DFT results

RuO2 (space group Pa-3), (110) surface, 3.4 Å film by PBEsol → DOS near E_F (about ±0.2 eV) 0.829 states/eV per atom
Te₄TiV (space group P2/m, No. 10) by LDA → DOS near E_F (about ±0.2 eV) 0.680 states/eV per atom, near-E_F spin polarization 32.96 %, highest spin magnetic moment among all atomic sites 0.947 μB
Ni6Al5In4 (space group R3) by r2SCAN → DOS near E_F (about ±0.4 eV) 0.296 states/eV per atom
Ge5SiN8 (space group I-4), neutral Ge vacancy (site 1 of 2), 28-atom cell, from the pure elements by WC (remark: doubtful: it includes the strain energy of another functional's geometry) → formation enthalpy 8.05 eV
ordered Hf₀.₅Ti₀.₅O₂ (space group P2₁, No. 4) by PBE (remark: doubtful: it includes the strain energy of another functional's geometry) → formation energy -3.28 eV/atom; vs measured: HfTiO4 (orthorhombic alpha-PbO2 type, disordered, Pbcn): formation enthalpy = -2034 kJ/mol (powder, 298 K, oxide-melt solution calorimetry with tabulated oxide enthalpies)
LaScSi (100) (space group I4/mmm, No. 139), 6.5-Å-thick slab by WC → vacuum work function 2.55 eV
PbSSeSn (112̄0) (space group R3m, No. 160), 8.5-Å-thick slab by optB88-vdW (remark: doubtful: it includes the strain energy of another functional's geometry) → γ_surf 0.41 J m⁻²
ZnTe (space group F-43m), neutral Te vacancy, 32-atom cell, Zn-rich by r2SCAN (remark: doubtful: it includes the strain energy of another functional's geometry) → formation enthalpy 2.45 eV
MoSSe (space group P-3m1), neutral Mo interstitial, 24-atom cell, from the pure elements by r2SCAN+D3(BJ) → formation enthalpy 1.78 eV
rhombohedral Sb₂Se₃ (space group R3̄m, No. 166), neutral Sb_Se (6-fold site), 35-atom simulation cell, Sb-rich chemical potentials by LDA (remark: doubtful) → formation enthalpy 0.84 eV
Li2Sb2Se3S (space group P1), neutral Li-on-S antisite, 32-atom cell, from the pure elements by AM05 (remark: doubtful: it includes the strain energy of another functional's geometry) → formation enthalpy 1.19 eV
Pt3PdGe2Si2 (space group Pm) by PBEsol → DOS near E_F (about ±0.4 eV) 0.266 states/eV per atom
Ge₂SbScSe₅ (space group P3m1, No. 156) by LDA → formation energy -0.64 eV/atom
Si₂Ti, (001)-cut slab, ~9 Å thick, outermost Ti replaced by Zr by PBE → DOS near E_F (about ±0.2 eV) 0.617 states/eV per atom
ordered MnSi₀.₅Ge₀.₅ (space group P2₁, No. 4) by PET-OMat-S (machine-learned potential) → polycrystalline shear modulus in the Voigt-Reuss-Hill approximation 96.77 GPa, Young's modulus (Voigt–Reuss–Hill average) 224.7 GPa
Cl₃F₅I₃Sb (space group P1, No. 1) by LDA (remark: doubtful: it includes the strain energy of another functional's geometry) → formation energy -1.36 eV/atom
GeSi₂ (space group Imm2, No. 44) by LDA → theoretical bandgap 0.45 eV
KLiNb2O6 (space group C2), Ti substituting for Nb (site 1 of 2), 1 in 6 by r2SCAN → cell spin magnetic moment 1 μB, highest spin magnetic moment among all atomic sites 0.432 μB
WMo (space group Cmmm) by vdW-DF-cx → DOS near E_F (about ±0.2 eV) 0.544 states/eV per atom, mean Fermi speed 7.624 10⁵ m/s
wurtzite CdSe (space group P63mc), (10-10) surface, 15.2 Å film by r2SCAN → γ_surf 0.33 J m⁻²
Fe₃Sn, (0001)-cut slab, ~8 Å thick, outermost Sn replaced by Re by r2SCAN (remark: doubtful) → magnetization M 1.61 μ_B/atom
Si-I (111), slab thickness 9.4 Å, H-passivated by HSE06@PBE → theoretical bandgap 1.73 eV; vs measured: Si (Fd-3m): band gap = 1.14 eV (undoped)
ordered Rb₀.₄K₀.₆Cl (010) (space group C2/m, No. 12), 10.7-Å-thick slab by PBE (remark: doubtful: it includes the strain energy of another functional's geometry) → γ_surf 0.16 J m⁻²
C₂TaV (110) (space group P4/mmm, No. 123), 6.5-Å-thick slab by PBE → γ_surf 1.38 J m⁻²